DFT results

- SnNiMn (F-43m): DFT (PBEsol) net magnetic moment μ 1.06 μB/atom
- Bi3S4 (R-3m), Se_S defect (3-fold site), substitution level 1/16: v2-sregTM average DOS within approximately ±0.4 eV of the Fermi level 0.327 states/eV per atom
- Sn7CdO8 (Pmm2), neutral V_Sn defect (site 3 of 4), 32-atom host supercell: hybrid DFT (HSE06) average DOS within approximately ±0.4 eV of the Fermi level 0.103 states/eV per atom
- Mg3ZnO4 (P-43m), neutral Zn vacancy, 32-atom cell: PBEsol+D3(BJ) cell spin magnetic moment 2 Bohr magnetons, maximum local spin moment 0.215 Bohr magnetons
- Y3MgBa3Se8 (R-3m), Br_Se defect (6-fold site), substitution level 1/16: OFR2 average DOS within approximately ±0.4 eV of the Fermi level 0.253 states/eV per atom
- Ga5InSb6 (R3), neutral V_Ga defect (site 2 of 3), 24-atom supercell, elemental reference states: DFT (PBEsol) formation energy 1.79 eV
- AgCaF4 (C2/c), neutral V_Ag defect, 24-atom host supercell: AM05 cell spin magnetic moment 1 Bohr magnetons, maximum local spin moment 0.246 Bohr magnetons
- CdMg3AsSe2I (P1): DFT (PBEsol) (remark: doubtful) orientationally averaged effective hole mass (harmonic average) 0.486 m_0
- Ga5Co6Ge (Cmmm): PET-OMat-S (machine-learned potential) cell volume per atom 12.0 A^3/atom
- Ag3Cu (P4/mmm), (110) surface, 6.0 Å film: r2SCAN+SOC (remark: doubtful) average DOS within approximately ±0.2 eV of the Fermi level 0.392 states/eV per atom
- ZrHfSe2Te2 (P3m1): HSE06+D3(BJ) average DOS within approximately ±0.4 eV of the Fermi level 0.137 states/eV per atom
- AlGa2As3 (P31m), (10-10)-oriented surface, film 12.0 angstroms in thickness: hybrid DFT (HSE06) calculated Eg^dir 2.083 eV
- W2CrNb2 (C2/m): hybrid DFT (HSE06) (remark: doubtful: it includes the strain energy of another functional's geometry) ΔE_mix vs. C2/m Cr3W2 and C2/m Nb3W2 11.31 meV/atom
- SnMnCuSe4 (Imma), neutral Ne_i defect, 28-atom host supercell: EV93 average DOS within approximately ±0.4 eV of the Fermi level 0.333 states/eV per atom, spin polarization near the Fermi level 44.29 %, cell spin magnetic moment 14.97 Bohr magnetons, maximum local spin moment 3.990 Bohr magnetons
- LaBSiO5 stillwellite (P3_1), neutral V_O defect (site 3 of 5), 24-atom supercell, elemental reference states: DFT (PBEsol) formation energy 5.75 eV
- ordered HfS0.5Se1.5 (P2/m): HSE06+D3 calculated Eg^dir 1.399 eV, orientationally averaged effective hole mass (harmonic average) 0.284 m_0 [experiment: HfS0.5Se1.5 (alloy, P-3m1): band gap = 1.35 eV (300 K, optical absorption edge)]
- Ga2S2Te (I4_1md): CAM-B3LYP calculated Eg 5.91 eV
- TaGe (P2_13): DFT (r2SCAN) a 5.109 angstrom, mass density 12.63 g/cm^3, average nearest-neighbour interatomic distance 2.587 angstrom, shortest interatomic contact 2.587 angstrom
- tetragonal germanium monophosphide, neutral Ge_P defect, 32-atom host supercell: DFT (r2SCAN) average DOS within approximately ±0.4 eV of the Fermi level 0.236 states/eV per atom
- Ni4Pt5Co4 (I4/m): DFT (PBEsol) calculated Eg 0.00 eV
- AgLuCs2Cl6 (Fm-3m), neutral V_Lu defect, 40-atom host supercell: RS-DDH calculated widest DOS gap near the Fermi level EF 4.063 eV, cell spin magnetic moment 3 Bohr magnetons, maximum local spin moment 0.456 Bohr magnetons
- Zr3Hf2S7Se3, vanadium on the Hf site (next to 2 S and 4 Se) in a sheet, substitution level 1/4: vdW-DF-C09 cell spin magnetic moment 1 Bohr magnetons, maximum local spin moment 1.044 Bohr magnetons
- CoIr2Ge4, (110) surface slab, ca. 10 Å thick, in the ordered crystal's own setting: DFT (PBEsol) average DOS within approximately ±0.2 eV of the Fermi level 0.622 states/eV per atom
- Sc3FeGa3Sn2 (P-62m), (10-10) surface, 12.0 Å film: DFT (r2SCAN) work function 3.68 eV
- Co6NiCu3 (P3m1): AM05 average DOS within approximately ±0.4 eV of the Fermi level 0.967 states/eV per atom, spin polarization near the Fermi level -56.13 %, maximum local spin moment 1.601 Bohr magnetons
- BaZnOS (barium zinc oxysulfide) (P3m1), (11-20)-oriented surface, film 6.0 angstroms in thickness: DFT (PBEsol) VBM depth below vacuum 4.45 eV
- ZnMg5O6 (R32), P_O defect (site 1 of 3), substitution level 1/24: HSEsol (remark: doubtful) calculated widest DOS gap near the Fermi level EF 1.462 eV
- TiSiC2 (R3m), (11-20)-oriented surface, film 7.9 angstroms in thickness: DFT (PBEsol) (remark: doubtful: the cells may differ in a second way, such as a distortion that only some of them made, so their differences needn't come from the stated change) specific surface energy 1.87 J m-2
- MoV2Se6 (P-1), Ta_Mo defect, substitution level 1/4: HSE06+D3(BJ) ΔE_sub -0.74 eV
- BeSr3N2O (P4/mmm), (110)-oriented surface, film 13.2 angstroms in thickness: r2SCAN+rVV10 E_vac − E_CBM 1.69 eV
- Al4Cu4Au3AgMn4 (P-43m): DFT (PBEsol) mass density 9.415 g/cm^3, average nearest-neighbour interatomic distance 2.634 angstrom, a 6.090 angstrom, average distance d_avg from Au to the 8 nearest atoms 2.638 angstrom, average distance d_avg from Ag to the 8 nearest atoms 2.635 angstrom
- ordered InTe0.25S0.75 (Pm), neutral V_In defect (site 1 of 4), 32-atom host supercell: DFT (r2SCAN) mean radial displacement of the defect's first coordination shell (positive outward) 0.092 angstrom, displacement d_max of the most displaced host atom 0.675 angstrom